Simulation summary

Li₃La [P4/mmm] by r²SCAN => density 2.397 g/cm³, lattice constant c 5.360 Å
RbNbO₃ [P4mm] by PBE (remark: without LO-TO splitting) => highest zone-center phonon 838 cm⁻¹
Si₂GeSn [P4̄m2], +0.5% biaxial strain in the (110) plane by PET-MAD-S 1.6 (machine-learned potential) (remark: without LO-TO splitting) => highest zone-center phonon 376 cm⁻¹
Mn₂ZrTiO₆ [R3], +0.75% biaxial strain in the (0001) plane by PBE (remark: doubtful: it includes the strain energy of another functional's geometry) => energy relative to the unstrained cell -8.114 meV/atom
defect chalcopyrite ZnGa₂Se₄ by PBE+U => electron effective mass 0.15 electron masses
La2CoGaO6 [R-3] by PBE+U => largest spin moment on one atom 0.000 μB
Li4Au2AlPb [R3m] by r²SCAN => density of states within about 0.2 eV of the Fermi level 0.276 states/eV per atom
HfZrCN [Cm] by r²SCAN => density of states within about 0.4 eV of the Fermi level 0.291 states/eV per atom
TaGe3 [Pm-3n] by PBE => density of states within about 0.2 eV of the Fermi level 0.997 states/eV per atom
ZrN [P63/mmc], -3% uniaxial strain along [1-100], other dimensions held by PBE => lowest optical phonon at the zone centre (negative if imaginary) 176.0 cm⁻¹
alpha-Ta5Si3 [I4/mcm], +1.6% biaxial strain in the (001) plane by r²SCAN => volume 16.1 Å³ per atom; vs observed: unstrained Ta5Si3 (I4/mcm): volume = 15.44 Å³/atom (diffraction)
beta1-NiZn [P4/mmm] by PET-OMat-S (machine-learned potential) => volume 12.0 Å³ per atom; vs observed: volume = 12.19 Å³/atom (diffraction)
AlB₇N₈ [Cmm2], -2% uniaxial strain along [001] by HSE06@PBE => calculated smallest direct gap 5.456 eV
LiAgSe [P21] by PBE => calculated band gap 0.00 eV
MoPb₂ [P6₂22] by PET-OMat-S (machine-learned potential) => volume 22.5 Å³ per atom
WMoS₃Se [P3m1] by HSE06 => calculated band gap 1.11 eV
La₂O₂Se [P3̄m1], +1% uniaxial strain along [0001] by PET-OMat-S (machine-learned potential) => volume 21.0 Å³ per atom; vs observed: unstrained La2O2Se (P-3m1): volume = 20.44 Å³/atom (diffraction)
Hf₂S₃Se [P3m1] by PBE+D3(BJ) => formation energy -1.61 eV per atom
Cu₂SeBr₂ [Pmmm] by rev-vdW-DF2 => volume 26.2 Å³ per atom
WMoBi₂I₂ [P6̄m2] by LDA => density of states within about 0.2 eV of the Fermi level 1.019 states/eV per atom
MgZnTe₂ [Cm] by HSE03 => calculated band gap 1.94 eV
BaSrHfTiO₆ [Pmmm], +1.5% uniaxial strain along [001], other dimensions held by r²SCAN => calculated band gap 2.68 eV
Cr₂FeCoO₆ [R3] by PBEsol => volume 9.3 Å³ per atom
1T-SnSe₂ [P3̄m1], +5.4% shear strain between [1-100] and [0001] by LDA (remark: doubtful) => hole mass (harmonic mean over directions) 0.998 m_e